DFT results

When monoclinic Zn$_{2}$Sb$_{2}$O$_{7}$ in C2/m, no. 12 (ε_[001] = +1.2%, uniaxial) is calculated with GW (G0W0@HSE06), the calculated smallest direct gap is 4.537 eV.
Experimentally, unstrained HfO2 (phase not stated) has a smallest direct gap of 5.9 eV. We ran HSE06 hybrid DFT on t-HfO$_{2}$ (ε_[110] = -0.8%, uniaxial) and found that its calculated smallest direct gap is 6.415 eV, its energy relative to the unstrained cell is 1.156 meV/atom and its uniaxial stress, positive in tension is -3.951 GPa.
When triclinic ordered Hf$_{0.125}$Ti$_{0.875}$O$_{2}$ in P1, no. 1 (ε_[001] = -1%, uniaxial) is calculated with HSE06 hybrid DFT, the calculated smallest direct gap is 3.921 eV.
When hexagonal La$_{3}$CuSiSe$_{7}$ in P6$_{3}$, no. 173 is calculated with PBE0, the calculated smallest direct gap is 3.363 eV.
When rhombohedral ordered Cd$_{0.75}$Hg$_{0.25}$S$_{0.5}$Se$_{0.5}$ in R3m, no. 160 (under biaxial strain of -0.8% in the (11$\bar{2}$0) plane) is calculated with HSE06 hybrid DFT, the calculated smallest direct gap is 1.166 eV, the energy relative to the unstrained cell is 1.101 meV/atom and the mean in-plane stress, positive in tension is -0.682 GPa.
We ran HSE06 hybrid DFT on rhombohedral ordered BiGaSe$_{1.5}$Te$_{1.5}$ in R3m, no. 160 (at the lattice parameters of Bi$_{2}$Sb$_{2}$Se$_{3}$Te$_{3}$) and found that its calculated smallest direct gap is 0.687 eV.
We ran WC on rhombohedral Rb$_{2}$K$_{2}$CdP$_{2}$ in R$\bar{3}$m, no. 166 and found that its calculated smallest direct gap is 0.954 eV.
When hexagonal Cs$_{6}$AgAuS$_{2}$ in P$\bar{6}$m2, no. 187 is calculated with DD-r2SCANH, the calculated smallest direct gap is 3.156 eV.
When hexagonal Bi$_{2}$CuAgO$_{4}$ in P$\bar{6}$m2, no. 187 is calculated with evGW0@r2SCAN, the calculated smallest direct gap is 2.186 eV.
We ran DFT-LDA on monoclinic ordered NaBa$_{0.5}$Sr$_{0.5}$BO$_{3}$ in Cm, no. 8 (under biaxial strain of +2% in the (100) plane) and found that its calculated smallest direct gap is 3.480 eV.
When monoclinic CsNa$_{2}$TaSe$_{3}$S in Cm, no. 8 is calculated with B3LYP, the calculated smallest direct gap is 3.346 eV.
When tetragonal LaYO$_{2}$Te in I4mm, no. 107 (under biaxial strain of -2.4% in the (001) plane) is calculated with HSE06 hybrid DFT, the calculated smallest direct gap is 2.995 eV, the hole mass (harmonic mean over directions) is 0.431 m_e, the energy relative to the unstrained cell is 14.88 meV/atom and the mean in-plane stress, positive in tension is -4.978 GPa.
We ran r2SCAN meta-GGA on Ag2AsOF5 in Imm2 (-1% biaxial strain in the (001) plane) and found that its calculated smallest direct gap is 1.782 eV.
When tetragonal SrPbHf$_{2}$O$_{6}$ in P4/mmm, no. 123 is calculated with DFT (PBEsol), the calculated smallest direct gap is 3.181 eV.
We ran HSE12 on orthorhombic CH$_{3}$Cl in Cmc2$_{1}$, no. 36 and found that its calculated smallest direct gap is 7.708 eV.
When AgScTe2 in I-42d is calculated with DFT-LDA, the calculated smallest direct gap is 1.591 eV.
When rhombohedral Ag$_{2}$MgC$_{2}$O$_{6}$ in R$\bar{3}$, no. 148 is calculated with HSE06@PBE, the calculated smallest direct gap is 3.512 eV.
In experiments on unstrained CdSiO3 (P21/c), the band gap is 5.1 eV (powder, 10 K, synchrotron UV-VUV luminescence excitation edge). When monoclinic CdSiO$_{3}$ (ε_[010] = +1%, uniaxial) is calculated with HSEsol, the calculated smallest direct gap is 4.341 eV.
Experiment gives MgGeN2 (Pna21) a band gap of 4.28 eV (film, optical transmittance). We ran DFT-LDA on MgGeN2 in R-3m and found that its calculated smallest direct gap is 2.893 eV.
In experiments on unstrained LiO (P63/mmc), the optical gap is 3.0 eV (powder, 295 K, UV/Vis diffuse reflectance). When hexagonal LiO in P63/mmc (-3% biaxial strain in the (10-10) plane) is calculated with HSE06 hybrid DFT, the calculated smallest direct gap is 4.843 eV, the energy relative to the unstrained cell is 9.553 meV/atom and the mean in-plane stress, positive in tension is -6.229 GPa.
We ran DFT (PBEsol) on orthorhombic Sr$_{2}$GeO$_{4}$ in Fddd, no. 70 and found that its calculated smallest direct gap is 3.572 eV.
When monoclinic ordered K$_{0.4}$Li$_{0.6}$Br in C2/m, no. 12 is calculated with HSE06 hybrid DFT, the calculated smallest direct gap is 5.741 eV.
When monoclinic Cs$_{2}$Hg$_{2}$Te$_{3}$ in C2/m, no. 12 (shear strain of +4.5% between the [100] and [010] directions) is calculated with WC, the calculated smallest direct gap is 0.347 eV.
When tetragonal HgF in I4/mmm, no. 139 (under 0.5 GPa pressure) is calculated with RS-DDH, the calculated smallest direct gap is 4.030 eV.